## TaNbGe (tantalum niobium germanide) (#107)
DFT (PBEsol) results
wavenumber of the lowest-lying optical phonon at the Brillouin zone centre (negative if imaginary): 169.8 1/cm
ab-plane electron-phonon resistivity at 300 K: 29.18 μΩ-cm
c-axis resistivity due to electron-phonon scattering at 300 K: 15.75 μΩ-cm
electron-phonon coupling constant λ: 0.428
electronic mean free path at T = 300 K: 5.669 nm

## Zr2CN (#141)
r²SCAN+SOC results
volume per atom: 12.6 Å^3/atom

## VCrB4 (vanadium chromium boride) (#47)
DFT-LDA results
average DOS within approximately ±0.4 eV of the Fermi level: 0.569 states/eV per atom
maximum local spin moment: 0.000 μ_B

## BeCdSe2 (beryllium cadmium selenide) (#8), biaxially strained by -1.5% in the (010) plane
mBEEF results
elastic strain energy: 4.274 meV per atom
average in-plane normal stress (+ tensile, − compressive): -1.953 GPa

## Co2NbSi2 (cobalt niobium silicide) (#139)
MS2 results
average DOS within approximately ±0.2 eV of the Fermi level: 0.430 states/eV per atom

## La3C (R-3m)
r2SCAN meta-GGA results
calculated E_gap: 0.00 eV

## Al3NP2 (#44), at 10 GPa
HSE06 hybrid DFT results
calculated E_gap: 0.76 eV

## Ga4AlAs5 (gallium aluminum arsenide) (#82)
DFT (PBEsol) results
remark: without LO-TO splitting
ω_max(Γ): 345 1/cm

## intermetallic Hf6Mo3TlIn2 (#65)
AM05 results
remark: doubtful: it includes the strain energy of another functional's geometry
alloy formation enthalpy from the P4/mmm parent compounds Hf2MoIn and Hf2MoTl: 1.147 meV per atom

## SbAuNiSn (#156)
r2SCAN meta-GGA results
theoretical density: 10.35 g/cm^3
⟨dNN⟩: 2.640 Å
unit cell dimension a: 4.139 Å
c-axis length: 5.364 Å
⟨dNN⟩ (Sb site, 6-fold coordination): 2.752 Å

## Al2MgSeSTe2 (#1)
r2SCAN meta-GGA results
static k value: 8.0

## Nb4Ru (Fmmm)
r²SCAN+rVV10 results
average DOS within approximately ±0.2 eV of the Fermi level: 1.049 states/eV per atom

## CrSb2 (chromium antimonide) (#140)
r2SCAN meta-GGA results
volume per atom: 22.0 Å^3/atom
measured: CrSb2 (Pnnm): volume = 22.59 Å³/atom (diffraction)

## Co4Pd (C2/m)
DFT (PBEsol) results
average DOS within approximately ±0.4 eV of the Fermi level: 1.049 states/eV per atom
spin polarization near EF: -64.77 %
maximum local spin moment: 1.774 μ_B

## HgMg3S2SeTe (#8)
PBEsol+D3(BJ) results
volume per atom: 26.0 Å^3/atom

## Pb2SnSe3 (lead tin selenide) (#11), at the lattice parameters of Pb2SnS3
HLE16 results
calculated direct band gap: 0.455 eV
measured: Pb2SnSe3 (alloy, Fm-3m): band gap = 0.1 eV (film, doped, 2 K, infrared Landau-level magneto-spectroscopy)

## B8 MgTe, biaxially strained by +3% in the (11-20) plane, cell otherwise fixed
DFT (PBEsol) results
elastic strain energy: 15.77 meV per atom
average in-plane normal stress (+ tensile, − compressive): 3.052 GPa

## BaSrF2 (barium strontium fluoride) (#166), biaxially strained by +3% in the (0001) plane
HSE12s results
remark: without LO-TO splitting
ω_max(Γ): 282 1/cm

## ScAu2BO4 (#82)
DFT (PBEsol) results
remark: without LO-TO splitting
ω_max(Γ): 875 1/cm

## TiVCN (#160), at 5 GPa
HISS results
volume per atom: 8.8 Å^3/atom

## intermetallic HfNb3AuIn (#1)
PET-MAD-S 1.6 (machine-learned potential) results
E_f: -0.15 eV atom⁻¹

## intermetallic Ba2ZnAl (#123)
r2SCAN meta-GGA results
average DOS within approximately ±0.2 eV of the Fermi level: 0.759 states/eV per atom
average vF: 3.996 10⁵ m/s
polarization-averaged intraband plasma energy: 3.501 eV
basal-plane Drude plasma energy ħω_p: 3.100 eV
free-carrier plasma energy in the c direction: 4.189 eV
product of resistivity and electron mean free path, averaged over directions: 21.34 10⁻¹⁶ Ω m²

## SnPtS4 (P3m1), 1 + 1 superlattice
r²SCAN+D3(BJ) results
hole effective mass mh* harmonically averaged over directions: 1.189 m₀
ω_max(Γ) of the simulation cell: 366.8 1/cm

## Fe8B3C (#89)
DFT (PBEsol) results
incompressibility: 255 GPa